{"formula": "gamma-Nb4N3", "case": "(110) plane strained biaxially by +0.75%", "xc": "DFT-PBE", "DOS within ~0.2 eV of EF [states/eV per atom]": 0.412, "strain energy per atom [meV atom⁻¹]": 2.064, "average in-plane stress (tensile positive) [GPa]": 3.783}
{"formula": "Sn4Au2NiCo", "sg": "#10", "case": "(100) plane strained biaxially by +3%", "xc": "DFT-PBEsol", "DOS within ~0.2 eV of EF [states/eV per atom]": 0.516, "strain energy per atom [meV atom⁻¹]": 19.50, "average in-plane stress (tensile positive) [GPa]": 5.376}
{"formula": "CuTi", "sg": "#187", "xc": "EAM (force field)", "remark": "doubtful: it relaxed to a cell whose proportions differ from the given one's by over 8%", "VRH shear modulus G [GPa]": 33.44, "Hill Young's modulus EH [GPa]": 89.95, "C11 [GPa]": 137.1, "C12 [GPa]": 93.71, "C13 [GPa]": 55.78, "C33 [GPa]": 184.5, "measured": "CuTi (amorphous): Young's modulus 96.7 GPa (293 K)"}
{"formula": "GeSi5", "sg": "#119", "case": "(001) plane strained biaxially by -2.25%", "xc": "GFN1-xTB (tight binding)", "lowest zone-center optical phonon frequency (negative if imaginary) [cm^-1]": 92.30}
{"formula": "TiPbO2S", "sg": "#123", "xc": "DFT-r2SCAN", "average volume per atom [A^3/atom]": 15}
{"formula": "Rh2CuO4", "sg": "#227", "case": "at a pressure of 6 GPa", "xc": "DFT-PBEsol", "maximum local spin moment [μB]": 0.219, "measured": "Rh2CuO4 (I41/amd): ordered moment 0.56 μB (for Cu, reduced by quantum fluctuations, at 4 K, by neutron diffraction, on a powder)"}
{"formula": "Cu4O2SeS", "sg": "#3", "xc": "PBE+D3(BJ)+U", "calculated bandgap [eV]": 0.0}
{"formula": "NiCoWMn", "sg": "#69", "case": "(001) plane strained biaxially by +1.5%", "xc": "optB86b-vdW", "remark": "doubtful: it includes the strain energy of another functional's geometry", "strain energy per atom [meV atom⁻¹]": -8.910}
{"formula": "MnCrO4", "sg": "#65", "case": "uniaxial strain ∥ [001]: +2.4%", "xc": "DFT (LDA)", "DOS within ~0.2 eV of EF [states/eV per atom]": 0.794, "spin polarisation near the Fermi level [%]": -22.96, "maximum local spin moment [μB]": 2.777}
{"formula": "Sr2N", "sg": "#166", "case": "uniaxial strain ∥ [0001]: +0.5%", "xc": "DFT-PBE", "DOS within ~0.2 eV of EF [states/eV per atom]": 0.323, "average Fermi velocity [10⁵ m/s]": 4.636, "strain energy per atom [meV atom⁻¹]": 0.098, "stress along the uniaxial loading direction (positive for tension) [GPa]": 0.212}
{"formula": "cubic BaTiO3", "sg": "Pm-3m", "case": "-1% biaxial strain in the (001) plane", "xc": "rigid-ion Morse (force field)", "average volume per atom [A^3/atom]": 13, "measured": "unstrained BaTiO3 (Pm-3m): volume 12.87 Å³/atom (diffraction)"}
{"formula": "AgCd", "sg": "Pm-3m", "xc": "PW91", "calculated bandgap [eV]": 0.0, "measured": "band gap 0 eV (metallic, no gap)"}
{"formula": "NbTi2HfN4", "sg": "#99", "case": "(100) plane strained biaxially by +1.5%", "xc": "PET-MAD-S 1.6 (machine-learned potential)", "average volume per atom [A^3/atom]": 11}
{"formula": "MnPtO4", "sg": "#65", "xc": "DFT-r2SCAN", "DOS within ~0.2 eV of EF [states/eV per atom]": 0.198, "spin polarisation near the Fermi level [%]": 30.63, "maximum local spin moment [μB]": 2.939}
{"formula": "PbSiC2", "sg": "R3m", "xc": "DFT-PBEsol", "remark": "without LO-TO splitting", "maximum zone-center phonon frequency (no LO-TO splitting) [cm^-1]": 809}
{"formula": "CrBO3", "sg": "#167", "case": "AFM, alternating (0001) planes", "xc": "PBE+U", "remark": "doubtful: it includes the strain energy of another functional's geometry", "E − E(FM start) [meV per Cr atom]": 16.29}
{"formula": "PbSi5", "sg": "#156", "xc": "MS2", "calculated bandgap [eV]": 0.0}
{"formula": "InSc2Y3N6", "sg": "#8", "xc": "DFT-PBEsol", "calculated bandgap [eV]": 0.4}
{"formula": "Sn2Mo2SSe7", "sg": "P3m1", "case": "-0.8% biaxial strain in the (11-20) plane", "xc": "rev-vdW-DF2", "average volume per atom [A^3/atom]": 22}
{"formula": "ordered HgBr0.5I0.5", "sg": "#107", "case": "(110) plane strained biaxially by +1%", "xc": "DFT (LDA)", "average volume per atom [A^3/atom]": 31}
{"formula": "α-SnSe", "sg": "Pnma", "case": "+2.25% uniaxial strain along [010]", "xc": "rev-vdW-DF2", "strain energy per atom [meV atom⁻¹]": 1.718, "stress along the uniaxial loading direction (positive for tension) [GPa]": 0.978}
{"formula": "rock-salt ScAs", "sg": "Fm-3m", "xc": "DFT-PBEsol", "ν (Hill average)": 0.247, "longitudinal wave velocity of the polycrystalline aggregate [km/s]": 5.798, "aggregate shear-wave velocity VS [km/s]": 3.362, "Debye temperature derived from elastic moduli [K]": 410.1}
{"formula": "CsCl-type RuTa", "xc": "WC", "DOS within ~0.2 eV of EF [states/eV per atom]": 1.513, "average Fermi velocity [10⁵ m/s]": 3.445}
{"formula": "Ga4AsSb2P", "sg": "#6", "xc": "DFT-r2SCAN", "Ga-site bond length averaged over the 4 nearest neighbours [Å]": 2.538}
{"formula": "WPtS2Se2", "sg": "P2/m", "xc": "HSEsol", "calculated bandgap [eV]": 0.0}
{"formula": "NaK3Te2O8", "sg": "#164", "xc": "LAK", "remark": "doubtful", "hole effective mass (harmonic mean over directions) [mₑ]": 2.722}
{"formula": "ZrAs2", "sg": "#62", "case": "+6.75% shear, axes [100] and [010]", "xc": "PET-MAD-S 1.6 (machine-learned potential)", "strain energy per atom [meV atom⁻¹]": 23.76, "shear stress [GPa]": 5.825}
{"formula": "TaScSr2O6", "sg": "#15", "case": "(001) plane strained biaxially by +0.5%", "xc": "DFT-PBEsol", "longest Sc bond length in the first coordination shell [Å]": 2.097, "out-of-plane strain normal to (001) [%]": -0.448}
{"formula": "HfCa4N4", "sg": "#2", "case": "(100) plane strained biaxially by +1%", "xc": "DFT-r2SCAN", "longest N bond length in the first coordination shell [Å]": 2.082, "out-of-plane strain normal to (100) [%]": -0.818}
{"formula": "Zr5TiN6", "sg": "#187", "xc": "DFT-r2SCAN", "density ρ [g/cm3]": 6.974, "⟨dNN⟩ [Å]": 2.263, "unit-cell edge length a [Å]": 3.149, "unit cell dimension c [Å]": 16.30, "Ti-site bond length averaged over the 6 nearest neighbours [Å]": 2.213}
{"formula": "Sb2S3", "sg": "#166", "xc": "vdW-DF-cx", "remark": "doubtful: the gap is so narrow that the bands may be crossed or inverted", "calculated bandgap [eV]": 0.1, "measured": "Sb2S3 (Pnma): band gap 1.78 eV (298 K, direct)"}
{"formula": "ZnCoO2", "sg": "#115", "xc": "DFT-PBEsol", "average volume per atom [A^3/atom]": 11}